| Formula | Symmetry | Case | Theory | Result | experimental value |
|---|---|---|---|---|---|
| NiScRhO₅ (nickel scandium rhodium oxide) | I4/mmm, no. 139 | - | r²SCAN+U | density 4.64 g/cm3; formation energy with respect to competing phases 361 meV/atom; electronic density of states at the Fermi level N(EF) 0.10 per eV per atom | - |
| ZnNiCoScO5 | P3m1 | - | r²SCAN+U | volume 11 A^3/atom | - |
| Ag₂SiO₅ | P2, no. 3 | - | DFT (r2SCAN) | density 4.51 g/cm3; formation energy with respect to competing phases 68 meV/atom; cohesive energy Ec 4.22 eV atom⁻¹; electronic density of states at the Fermi level N(EF) 0.14 per eV per atom | - |
| LaCu3Ta2Tc2O12 | Pn-3 | - | r²SCAN+U | density 7.94 g/cm3; formation energy with respect to competing phases 91 meV/atom | - |
| W-Ru-Ir-Pt compound WRuIr₂Pt | C2/m, no. 12 | - | DFT (r2SCAN) | formation enthalpy -0.2 eV atom⁻¹ | - |
| BaAl₂S₄ (barium aluminum sulfide) | I422, no. 97 | - | DFT (r2SCAN) | modulus of rigidity 21 GPa; Young modulus 54 GPa | - |
| Be₇Si₂O₁₁ | Pna2₁, no. 33 | - | DFT (r2SCAN) | formation enthalpy -2.9 eV atom⁻¹ | - |
| Sr₄SnO₅ (strontium tin oxide) | P2₁, no. 4 | - | DFT (r2SCAN) | net magnetization 0.0 Bohr magnetons per atom | - |
| WSb₂F | P1̄, no. 2 | - | r²SCAN+rVV10 | volume 23 A^3/atom | - |
| BiGeS4 | P-1 | - | r²SCAN+rVV10 | net magnetization 0.0 Bohr magnetons per atom | - |
| Mn₅O₈ (manganese oxide) | C2/m, no. 12 | - | r²SCAN+U | volume 11 A^3/atom | volume = 10.42 Å³/atom (diffraction) |
| Ca₃N₂ (calcium nitride) | P6₃/mmc, no. 194 | - | DFT (r2SCAN) | ion-clamped dielectric constant (r²SCAN) 5.28 | - |
| Sc₃Ni₂₀P₆ (scandium nickel phosphide) | Fm3̄m, no. 225 | - | anisotropic Eliashberg theory in r²SCAN | Tc within anisotropic Migdal-Eliashberg theory at the r2SCAN level 0.0 K | - |
| AlCdGeAs₃ | P4̄, no. 81 | - | r²SCAN+rVV10 | formation enthalpy -0.3 eV atom⁻¹ | - |
| Cu₃PdO₄ (copper palladium oxide) | Cmmm, no. 65 | - | r²SCAN+U+rVV10 | modulus of rigidity 27 GPa; Young modulus 78 GPa | - |
| Ca₂MgS₃ (calcium magnesium sulfide) | P3̄m1, no. 164 | (101̄3) slab | DFT (r2SCAN) | surface formation energy 0.6 J/m^2 | - |
| Hg₂Cu₂SiSe₅ | P2₁2₁2, no. 18 | no spin | r²SCAN+rVV10 | volume 23 A^3/atom | - |
| Ba₂V₃PF₂₄ | R3, no. 146 | no spin | hybrid DFT (HSE06) | volume 28 A^3/atom | - |
| InZnSbTe | P3m1, no. 156 | start: HSE06 | G₀W₀@HSE06 with spin-orbit coupling | energy margin of the topological classification (G0W0) 0.33 eV; signed inversion gap at the G0W0 level (negative when bands are inverted) -0.33 eV; persistent inversion energy in the single-shot GW approximation -0.33 eV | - |
| MnCrAsF | P2₁/m, no. 11 | - | r²SCAN+rVV10 | formation enthalpy -1.2 eV atom⁻¹ | - |
| GaZn₂SbSe₂ | P3̄m1, no. 164 | - | r²SCAN+D4 | density 5.27 g/cm3; formation energy with respect to competing phases 219 meV/atom; electronic density of states at the Fermi level N(EF) 0.25 per eV per atom | - |
| ZrNiCu2 | Pmc21 | - | DFT (r2SCAN) | density 8.32 g/cm3; formation energy with respect to competing phases 43 meV/atom; cohesive energy Ec 4.77 eV atom⁻¹; electronic density of states at the Fermi level N(EF) 0.53 per eV per atom | - |
| AsTeO₄Br | P2₁/m, no. 11 | - | r²SCAN+rVV10 | volume 17 A^3/atom | - |
| Ba₃NiTe₄ (barium nickel telluride) | Pmmm, no. 47 | - | DFT (r2SCAN) | formation enthalpy -1.5 eV atom⁻¹ | - |